First-principles data

Compound; Space group; System; Functional; Remark; Result; lab value
C5OsSe5; C2/c; cell parameters taken from C5FeSe5; rVV10; -; mean electron mass 1.89 electron masses; -
Lu3RuGa2Zn3; P-62m; -; PET-OMat-S (machine-learned potential); -; bulk modulus 81 GPa; -
MgBe3SeTe3; R3m; -; GW (G₀W₀@r2SCAN); -; theoretical band gap 3.18 eV; -
naphthalene (C10H8); -; P = 0.5 GPa; r2SCAN+rVV10; -; theoretical band gap 3.09 eV; C10H8 (P21/c) at ambient pressure: band gap = 5.0 eV (lower end of the quoted range of measured gaps)
FePrSi; P4/nmm; -; PBEsol; -; "density 7.338 g/cm³; mean distance to the nearest neighbour 2.493 Å; lattice constant a 3.976 Å; lattice constant c 6.437 Å; mean distance from the Fe site to its 4 nearest neighbours 2.309 Å"; a = 4.072, c = 6.927 Å (PbFCl type)
As2GeO8Pb; C2/m; -; PBEsol; doubtful; hole mass (harmonic mean over directions) 1.767 m_e; -
Ni3Pt5; P4/mmm; spin polarization neglected; r²SCAN; doubtful: it includes the strain energy of another functional's geometry; energy relative to the ferromagnetic start 171.4 meV per Ni atom; -
Br2Fe2O4Sr3; I4/mmm; -; r2SCAN+rVV10; -; volume 17.1 Å³ per atom; -
Bi2O6PbZn; R3; -; MACE-MPA-0 (machine-learned potential); -; "elastic constant C44 15.86 GPa; Poisson's ratio (Hill average) 0.405; longitudinal speed of sound in a polycrystal 3.106 km/s; transverse speed of sound in a polycrystal 1.242 km/s; elastic Debye temperature 170.4 K"; -
tetragonal dichromium boride; -; [001] axis strained uniaxially by +1%; r²SCAN; -; "lattice constant a 5.092 Å; lattice constant c 4.280 Å; density 6.872 g/cm³; mean distance to the nearest neighbour 2.167 Å; shortest distance from B to its first shell of neighbours 2.140 Å; longest distance from B to its first shell of neighbours 2.181 Å"; unstrained Cr2B (CuAl2 type, I4/mcm): a = 5.18, c = 4.32 Å, density = 6.53 g/cm³ (theoretical (X-ray) density)
FeInMn; Pnma; -; HSE06; doubtful: it relaxed to a cell whose proportions differ from the given one's by over 8%; energy of formation 0.07 eV per atom; -
AlAsC2Hf4; P-6m2; cell parameters taken from Hf4SnC2As; SCAN; -; density of states within about 0.2 eV of the Fermi level 0.398 states/eV per atom; -